DFT results

With GGA-PBEsol, we obtain for Ru2La2Si2O (space group P-4m2, no. 115) a K_0 of 92 GPa.
Calculations on P2/c ZnWO4(010) on Pbcn MgNb2O6(010) with r²SCAN+rVV10 yield a separation work of 1.85 J m-2, a shortest interfacial contact distance of 2.07 Å and an interface dipole potential of -0.414 eV.
With derived from HSE06 and from an estimate of the branch point (r²SCAN+rVV10), we obtain for InCd3NS3 (space group Pmn2_1, no. 31) a shifted charge neutrality level (CNL) relative to the CBM of -0.08 eV.
Calculations on HgF2(100) covered by MoB(001) with r²SCAN+rVV10 with HSE06 band edges (remark: this method failed a lab check: a barrier's change between two metals on one substrate) yield an n-SBH of -0.0468 eV and a p-SBH of 2.53 eV.
With r²SCAN+rVV10 with HSE06 band edges, we obtain for the ZnGa2Se4(100)/ZnSe(100) heterointerface a valence-band edge of ZnGa2Se4 above that of ZnSe of -0.112 eV and a conduction-band edge of ZnGa2Se4 above that of ZnSe of -0.0255 eV.
With r²SCAN+rVV10 with HSE06 band edges, we obtain for the BiOCl(001)/CaTiO3(010) heterointerface a valence-band edge of BiOCl above that of CaTiO3 of -1.33 eV and a conduction-band edge of BiOCl above that of CaTiO3 of -1.89 eV.
Calculations on a V2C(111)/MgO(100) junction with r²SCAN+rVV10 (remark: this method failed a lab check: work of separation) yield a separation work of 1.55 J m-2.
With r²SCAN+rVV10 with HSE06 band edges, we obtain for KCl(100) covered by FeAl3Si2(001) (remark: this method failed a lab check: a barrier's change between two metals on one substrate) an n-SBH of 1.04 eV and a p-SBH of 5.55 eV.
With r²SCAN+rVV10 with HSE06 band edges, we obtain for the Pt(001)/Hf-terminated SrHfO3(101) interface an n-SBH of 3.31 eV.
With r²SCAN+rVV10, we obtain for WSSe on MoS2 an interfacial binding energy (E_b) of 17.9 meV/Å^2, an interlayer separation of 3.50 Å and an interface dipole energy of -0.0769 eV.
Experiment gives La2O3 (Ia-3) a volume of 18.62 Å³/atom (diffraction). Calculations on hexagonal La2O3 with r²SCAN yield a volume of 16.4 Å³ per atom.
With r²SCAN+rVV10, we obtain for an Au(100)/LaOCl(001) junction (remark: this method failed a lab check: work of separation) a separation work of 0.445 J m-2.
With r²SCAN+rVV10, we obtain for an Ag(111)/cubic ZnS(111)A junction a shortest interfacial contact distance of 2.73 Å and an interface dipole potential of 0.307 eV.
With r²SCAN+rVV10, we obtain for the Ir(001)/MgAl2O4(001) interface an interface spacing of 2.33 Å.
Calculations on a cubic CdSe(110)/Si2CN4(100) junction with r²SCAN+rVV10 yield a separation work of 0.511 J m-2, a shortest interfacial contact distance of 2.21 Å and an interface dipole potential of 0.203 eV.
Calculations on a Cd(0001)/BAs(111)B junction, fit 2 with r²SCAN+rVV10 yield a shortest interfacial contact distance of 2.73 Å.
With r²SCAN+rVV10, we obtain for a Pt(100)/NbO(100) junction a separation work of 5.56 J m-2, a shortest interfacial contact distance of 2.48 Å and a contact potential difference Φ(Pt) − Φ(NbO) of 2.44 eV.
With HSE06 + spin-orbit coupling, we obtain for the In0.125Ga0.875As0.625Sb0.375–AlAs1−xSbx (x = 0.875) heterointerface, (001) orientation, at the in-plane lattice constant of InP a conduction-band edge of AlAs0.125Sb0.875 above that of In0.125Ga0.875As0.625Sb0.375 of 0.532 eV, a valence-band edge of In0.125Ga0.875As0.625Sb0.375 above that of AlAs0.125Sb0.875 of 0.0486 eV, a calculated E_g(In0.125Ga0.875As0.625Sb0.375) of 0.596 eV and a calculated E_g(AlAs0.125Sb0.875) of 1.18 eV.
Calculations on a ZrTe2(0001)/SnS2(0001) junction with r²SCAN+rVV10 (remark: this method failed a lab check: work of separation) yield a separation work of 0.226 J m-2.
Calculations on the cubic ZnS(110)/BP(110) heterointerface with r²SCAN+rVV10 with HSE06 band edges yield a valence-band edge of ZnS above that of BP of -1.76 eV and a conduction-band edge of ZnS above that of BP of -0.301 eV.
With r²SCAN+rVV10, we obtain for a Hf(0001)/cubic ZnS(110) junction (remark: this method failed a lab check: work of separation) a separation work of 2.38 J m-2.
Calculations on the LiF(100)/BaZrN2(001) heterointerface, fit 2 with r²SCAN+rVV10 with HSE06 band edges yield a valence-band edge of LiF above that of BaZrN2 of -5.60 eV and a conduction-band edge of LiF above that of BaZrN2 of 4.26 eV.
With r²SCAN+rVV10, we obtain for Rh(001) on ZrO2(001) (baddeleyite structure) an interface spacing of 1.55 Å.
Calculations on D022 Al3Nb with r²SCAN yield a volume of 15.8 Å³ per atom.